First-principles data

BSi2P (I-42d), at 12 GPa; HSE; calculated lowest direct band-gap energy E_dir 0.865 eV
Ga6Se5S (P3m1), +2.4% uniaxial strain along [1-100], other dimensions held; M11; calculated lowest direct band-gap energy E_dir 5.925 eV
argutite (GeO2); r²SCAN; calculated lowest direct band-gap energy E_dir 2.402 eV [observed: band gap = 4.68 eV (rutile)]
Be2ZnSSe2 (Cmc21); GW (G0W0@r2SCAN); calculated lowest direct band-gap energy E_dir 4.822 eV
Y5InN6 (P2/m), +1.6% biaxial strain in the (010) plane; HSE; calculated lowest direct band-gap energy E_dir 1.586 eV; strain energy per atom 8.234 meV per atom; average in-plane stress (σxx + σyy)/2 (tensile > 0) 5.677 GPa
Mg2CdZn3O6 (P3m1), -0.8% biaxial strain in the (10-10) plane; HSE; calculated lowest direct band-gap energy E_dir 3.029 eV
Rb3LaCl6 (R-3); DFT-LDA; calculated lowest direct band-gap energy E_dir 5.045 eV
Cd3Zn3S2Te4 (P3m1), +2.25% shear strain between [1-100] and [0001]; GW (G0W0@r2SCAN); calculated lowest direct band-gap energy E_dir 1.011 eV
InAl3P4 (P3m1), +2.25% shear strain between [0001] and [1-100]; HSE; calculated lowest direct band-gap energy E_dir 2.480 eV
KBiSe2 (R3m); GGA-PBEsol; calculated lowest direct band-gap energy E_dir 1.391 eV [observed: KBiSe2 (alloy, Fm-3m): band gap = 0.84 eV (diffuse reflectance)]
LaZrTaO6 (P42nm); ωB97X; calculated lowest direct band-gap energy E_dir 9.999 eV
BeCdSSe (Pmm2); GLLB-SC; calculated lowest direct band-gap energy E_dir 2.763 eV
Ag3AuTeSe (R3), +1.6% biaxial strain in the (0001) plane; HLE16; calculated lowest direct band-gap energy E_dir 1.390 eV
Sc2BaSnO6 (R3); GGA-PBEsol; calculated lowest direct band-gap energy E_dir 3.056 eV
Sc2Se3 (Immm), +0.5% uniaxial strain along [010]; revM06; calculated lowest direct band-gap energy E_dir 3.842 eV [observed: unstrained Sc2Se3 (Fddd): band gap = 2.13 eV]
Cs5F4Cl (C2/m); AM05; calculated lowest direct band-gap energy E_dir 5.137 eV
gamma′-GaSe (R-3m); TASK; calculated lowest direct band-gap energy E_dir 2.173 eV [observed: GaSe (phase not stated): smallest direct gap = 2.13 eV (single crystal, 10 K, direct, at zone centre, n=1 exciton energy plus binding energy, excitonic reflection spectrum)]
K2AgSbO4 (I-4), +1% biaxial strain in the (001) plane; HSE; calculated lowest direct band-gap energy E_dir 2.548 eV; strain energy per atom 0.530 meV per atom; average in-plane stress (σxx + σyy)/2 (tensile > 0) 0.486 GPa
Hf2SnGeO8 (Cmmm); GW (G0W0@r2SCAN); calculated lowest direct band-gap energy E_dir 3.953 eV
KNaTl2I4 (P2/m); evGW@r2SCAN; calculated lowest direct band-gap energy E_dir 4.845 eV
half-Heusler TiIrAs (F-43m), +0.5% biaxial strain in the (001) plane; PBE0; calculated lowest direct band-gap energy E_dir 2.176 eV
NiPtAg2O4 (P2/m), +3% uniaxial strain along [010], other dimensions held; GGA-PBEsol (remark: doubtful: the gap is so narrow that the bands may be crossed or inverted); calculated lowest direct band-gap energy E_dir 0.393 eV
CaRuO4 (I41/a), +1% biaxial strain in the (001) plane, other dimensions held; r2SCAN+rVV10; calculated lowest direct band-gap energy E_dir 0.887 eV
InAlSb2 (R3m), +1.5% biaxial strain in the (0001) plane; TASK; calculated lowest direct band-gap energy E_dir 1.258 eV
GaAl2P2As (P3m1), at 0.5 GPa; GW (G0W0@HSE06); calculated lowest direct band-gap energy E_dir 2.938 eV
monoclinic Ga2Se3, +1.5% biaxial strain in the (010) plane; GGA-PBEsol; calculated lowest direct band-gap energy E_dir 1.033 eV [observed: unstrained Ga2Se3 (β, Cc): band gap = 1.98 eV (300 K, electrical)]
Al4AsSb3 (P3m1); LMBJ; calculated lowest direct band-gap energy E_dir 0.869 eV
GaAl2N3 (Cmc21), on the lattice of InAl2N3; GW (G0W0@r2SCAN); calculated lowest direct band-gap energy E_dir 4.276 eV [observed: GaAl2N3 (alloy, P63mc): band gap = 4.87 eV (film, optical transmittance and reflectance)]
BaAu2SnSe4 (I222); r2SCAN0; calculated lowest direct band-gap energy E_dir 2.393 eV
Sr2CdBiSb (Cmc21); HSE; calculated lowest direct band-gap energy E_dir 0.748 eV
Te2As2S (R-3m); evGW0@r2SCAN; calculated lowest direct band-gap energy E_dir 0.866 eV
Cd3Hg2Zn3S8 (P3m1), -2% biaxial strain in the (0001) plane; HSE; calculated lowest direct band-gap energy E_dir 1.540 eV; strain energy per atom 6.312 meV per atom; average in-plane stress (σxx + σyy)/2 (tensile > 0) -2.188 GPa